| compound | space group | system | experiment | functional | remark | result |
|---|---|---|---|---|---|---|
| Mn5Ga | Cmmm | -0.5% biaxial strain in the (001) plane | - | r2SCAN | doubtful | density of states within about 0.2 eV of the Fermi level 0.838 states/eV per atom; spin polarisation near the Fermi level 25.14 %; largest spin moment on one atom 3.081 μB |
| tetragonal Y2Ge2O7 | - | - | - | r2SCAN | - | static dielectric constant 11 |
| hexagonal MnI3 | P63/mcm | - | - | rMS-RPBEl | - | magnetic moment 1.0 μB per atom |
| tetragonal La2Ni3ZnSb4 | P-4m2 | uniaxial strain ∥ [110]: +1%, transverse dimensions constant | - | HSE06 | doubtful: the average over energy may be far from the value at the Fermi level itself, and can even change the other way | density of states within about 0.2 eV of the Fermi level 0.266 states/eV per atom |
| tetragonal ZnCd3Ta2Pd18 | I4mm | - | - | HSE12s | - | computed band gap 0.0 eV |
| BaCoGa6 | P4/mmm | at 5 GPa | - | r2SCAN | - | change in volume -5.758 % |
| cubic MgAu2Al | Fm-3m | - | - | PBEsol | doubtful | mean Fermi velocity 13.37 10⁵ m/s |
| orthorhombic MgHg3STe3 | Amm2 | - | - | r2SCAN | - | formation energy -0.4 eV per atom |
| WMoO6 | - | two-dimensional crystal | - | HSE06 | - | computed band gap 2.8 eV |
| monoclinic TaNb3C4 | P21/m | under an applied pressure of 3 GPa | - | PBEsol | - | lattice constant a 6.266 Å; lattice constant b 4.443 Å; lattice constant c 7.002 Å; density 9.673 g/cm³; mean distance to the nearest neighbour 2.207 Å; mean distance from the C site to its first shell of neighbours 2.325 Å |
| Ba2DyBiO6 | Fm-3m | at 6 GPa | - | PBEsol | - | computed band gap 0.0 eV |
| tetragonal ScPt2Zn | P4/mmm | - | - | LDA | - | formation energy -1.0 eV per atom |
| 87R-SiC | - | [1-100] axis strained uniaxially by +0.75% | unstrained SiC (6H, P63mc): band gap 3.0 eV (UV-Vis-NIR transmission) | HSE06 | - | computed band gap 2.8 eV |
| orthorhombic CoPt | Amm2 | - | - | EAM (force field) | - | lowest optical phonon at the zone centre (negative if imaginary) 93.55 cm⁻¹ |
| monoclinic C6H9BrN2S2 | C2/c | - | - | PBEsol+D3(BJ) | doubtful | hole mass (harmonic mean over directions) 8.004 m_e |
| orthorhombic Mg5TeSe4 | Immm | +1% (100) biaxial strain | - | PBEsol | - | computed band gap 0.8 eV |
| Mn3Fe7Ni2Pd2 | P4mm | - | - | PBEsol | doubtful | density of states within about 0.4 eV of the Fermi level 1.041 states/eV per atom; spin polarisation near the Fermi level -6.81 % |
| BaInVF6 | P3m1 | spins 120° spiral | - | r2SCAN | - | largest spin moment on one atom 1.523 μB; energy relative to the parallel start 0.004 meV per V atom |
| orthorhombic Hf2Br5Cl | Amm2 | - | - | vdW-DF3-opt2 | - | formation energy -1.7 eV per atom |
| tetragonal CrAl3 | I4/mmm | uniaxial strain ∥ [001]: +2%, transverse dimensions constant | - | PBEsol | not the ground state | magnetic moment 0.5 μB per atom |
| hexagonal Sc2TiO | P63/mmc | +2% (0001) biaxial strain | - | BEEF-vdW | - | volume 17 Å³ per atom |
| Ir4Ni3Ag | P-4m2 | - | - | MACE-MPA-0 (machine-learned potential) | - | bulk modulus 243 GPa |
| YGaCu2O2Se2 | P4mm | - | - | r2SCAN | - | volume 16 Å³ per atom |
| zinc-blende CdSe | F-43m | - | CdSe (P63mc): bulk modulus 54 GPa (polycrystal, 298 K) | r2SCAN | - | bulk modulus 52 GPa |